First-principles data

monoclinic KBiClF7 in C2/m, no. 12 by r2SCAN meta-GGA → volume 18.5 Å³/atom
orthorhombic Fe5CoSn2 in Amm2, no. 38 by DFT (PBE) → volume 13.9 Å³/atom
cubic Rb2Sn2O3 in I213, no. 199 by DD-r²SCANH with spin-orbit coupling → excess of the least direct gap over the band gap by DD-r2SCANH 0.01 eV
tetragonal CaV4O9 in P4/n, no. 85 by r²SCAN+U (remark: the magnetic order is undecided) → net magnetic moment 0.00 μB/atom
orthorhombic YHfF7 in Ama2, no. 40 by r2SCAN meta-GGA → density 5.20 g/cm³, energy above competing phases 14 meV/atom, cohesive energy 6.09 eV/atom
tetragonal ordered Mg0.5Cd0.5Te in I-42d, no. 122 by HSE06 hybrid DFT → computed least direct gap 2.39 eV
CaMg2Bi2 in P-3m1 by r2SCAN meta-GGA → volume 30.0 Å³/atom; vs experimental value: volume = 29.76 Å³/atom (diffraction)
LiMgB in P63/mmc by r2SCAN meta-GGA → formation energy -0.12 eV/atom
cubic CaPd3O4 in Pm-3n, no. 223 by r2SCAN meta-GGA → volume 11.9 Å³/atom; vs experimental value: volume = 11.86 Å³/atom (diffraction)
monoclinic (C2H3N)2(Br2) in C2/m, no. 12 by r²SCAN+rVV10 → density 2.18 g/cm³, energy above competing phases 388 meV/atom, cohesive energy 4.10 eV/atom
zinc-blende beryllium selenide by the RPA on formation and cohesion (on PBEsol's orbitals) → formation energy by the RPA -1.02 eV per atom, cohesive energy by the RPA 3.76 eV per atom; vs experimental value: cohesive energy = 725 kJ/mol, or 3.76 eV per atom (heats of formation)
cubic TaNiSn in F-43m, no. 216 by DFT (PBE) → volume 18.0 Å³/atom
cubic ScRh2Sb in Fm-3m, no. 225 by r2SCAN meta-GGA → density 9.36 g/cm³, cohesive energy 5.19 eV/atom, states at Fermi level 0.922 per eV per atom
Np2Ni13Rh8B6 in Fm-3m by r2SCAN meta-GGA → formation energy -0.29 eV/atom
orthorhombic Rb2TlPdCl5 in Cmcm, no. 63 by r2SCAN meta-GGA → density 4.26 g/cm³, energy above competing phases 65 meV/atom, cohesive energy 3.04 eV/atom
rhombohedral Co7Ni3Ga4 in R3, no. 146, j: 0.0, double counting: fixed, kelvin: 600 by PBEsol+DMFT at 600 K with J = 0 eV and a fixed double counting → magnetic ions' share of the states at the poorer edge of the gap by DMFT, taken as 0 if there is no gap or a wide band sets it 0.0 %
B1 magnesium selenide by HSEsol → computed least direct gap 3.60 eV, density 4.28 g/cm³, energy above competing phases -694 meV/atom; vs experimental value: density = 4.2 g/cm³ (rock salt); MgSe (zincblende, F-43m): band gap = 4.0 eV
orthorhombic NH4H2PSe2 in Cmme, no. 67 by r²SCAN+D4 → density 2.51 g/cm³, energy above competing phases -60 meV/atom
Na3WO4Cl in P4/nmm by r2SCAN meta-GGA → net magnetic moment 0.00 μB/atom
monoclinic FeAl2CrO6 in Pc, no. 7 by r²SCAN+U → net magnetic moment 0.00 μB/atom
Ba6Ni2O9 in I4/m by r²SCAN+U → net magnetic moment 0.00 μB/atom
tetragonal Ni2Pd2Be in I4/mmm, no. 139 by r2SCAN meta-GGA → largest atomic moment 0.87 μB, magnetisation 0.00 T, size of the spin polarisation at Fermi level 0.0 %, lead of parallel spins over the best other order -6 meV per magnetic atom
orthorhombic LaUS3 in Pnma, no. 62 by r2SCAN meta-GGA (remark: the magnetic order is undecided) → largest atomic moment 2.44 μB, magnetisation 0.00 T, size of the spin polarisation at Fermi level 0.0 %, lead of parallel spins over the best other order -4 meV per magnetic atom
tetragonal ordered LuSn1.5Ge0.5 in I41md, no. 109 by r2SCAN meta-GGA → volume 23.7 Å³/atom
LiCuS in Fddd by HSE06 hybrid DFT → computed least direct gap 2.66 eV
KSr2Tl in Fm-3m by r2SCAN meta-GGA → formation energy -0.17 eV/atom
rhombohedral Mg2TiGeO6 in R3, no. 146 by r²SCANh → computed band gap 4.74 eV
ScTa3S6 in P6322 by r2SCAN meta-GGA → density 6.91 g/cm³, cohesive energy 6.11 eV/atom
rhombohedral Ba3LaAs3 in R3c, no. 161 by DD-r²SCANH with spin-orbit coupling → excess of the least direct gap over the band gap by DD-r2SCANH 0.00 eV
triclinic Ca2Al2(B2O5)(BO3)2 in P-1, no. 2 by DD-r²SCANH → excess of the least direct gap over the band gap by DD-r2SCANH 0.07 eV
double perovskite Sr2CaIrO6 by r2SCAN meta-GGA → largest atomic moment 1.17 μB, magnetisation 0.00 T, lead of parallel spins over the best other order -42 meV per magnetic atom; vs experimental value: ordered moment = 1.33 μB (powder, for Ir, neutron diffraction)
rhombohedral LaYN2 in R-3m, no. 166 by DFT (PBE) → shear modulus 87 GPa, Young's modulus 216 GPa